When rock-salt barium monoselenide (+1.6% biaxial strain in the (001) plane) is calculated with MACE-MPA-0 (machine-learned potential) (remark: without LO-TO splitting), the top zone-centre optical mode is 111 cm⁻¹. Experimentally, unstrained BaSe (Fm-3m) has a highest zone-centre phonon of 100 cm⁻¹ (infrared reflection TO mode).

When a sheet of BiSbTe3 (+2% biaxial strain in its plane) is calculated with PET-MAD-S 1.6 (machine-learned potential) (remark: without LO-TO splitting), the top zone-centre optical mode is 168 cm⁻¹.

When cubic caesium lead bromide (+5.4% shear strain between [110] and [001]) is calculated with PET-OMAD-S (machine-learned potential) (remark: without LO-TO splitting), the top zone-centre optical mode is 99 cm⁻¹.

When cubic ReO3 (Pm-3m) is calculated with optB88-vdW (remark: without LO-TO splitting), the top zone-centre optical mode is 709 cm⁻¹.

When ZnSnSb2 (I-42d) (-0.8% uniaxial strain along [001]) is calculated with BLYP+D3 (remark: doubtful: the differences between the cells may be largely numerical noise or rounding; without LO-TO splitting), the top zone-centre optical mode is 189 cm⁻¹.

We ran AM05 on a two-dimensional structure of InSe (indium(II) selenide) (+0.5% biaxial strain in its plane) (remark: without LO-TO splitting) and found that its top zone-centre optical mode is 226 cm⁻¹.

When rhombohedral Nb2Zr2HfO10 (No. 166) is calculated with MACE-MPA-0 (machine-learned potential) (remark: without LO-TO splitting), the top zone-centre optical mode is 543 cm⁻¹.

We ran MACE-MPA-0 (machine-learned potential) on trigonal GeSi3 (No. 156) (-0.8% uniaxial strain along [0001]) (remark: without LO-TO splitting) and found that its top zone-centre optical mode is 401 cm⁻¹. Experimentally, Si0.75Ge0.25 (diamond-type random alloy, Fd-3m) has a highest zone-centre phonon of 502 cm⁻¹ (film, 300 K, Raman scattering).

We ran PBE on C40 tungsten silicide (remark: without LO-TO splitting) and found that its top zone-centre optical mode is 410 cm⁻¹. In the lab, WSi2 (I4/mmm) shows a highest zone-centre phonon of 450 cm⁻¹ (film, Raman scattering).

When monoclinic Zr4HfN5 (No. 12) is calculated with MACE-MPA-0 (machine-learned potential) (remark: without LO-TO splitting), the top zone-centre optical mode is 488 cm⁻¹.

We ran PBE+D3(BJ)-ATM on trigonal TiZrS2Se2 (No. 156) (remark: without LO-TO splitting) and found that its top zone-centre optical mode is 340 cm⁻¹.

We ran Stillinger-Weber (force field) on orthorhombic Hg5SeTe4 (No. 44) (remark: without LO-TO splitting) and found that its top zone-centre optical mode is 202 cm⁻¹.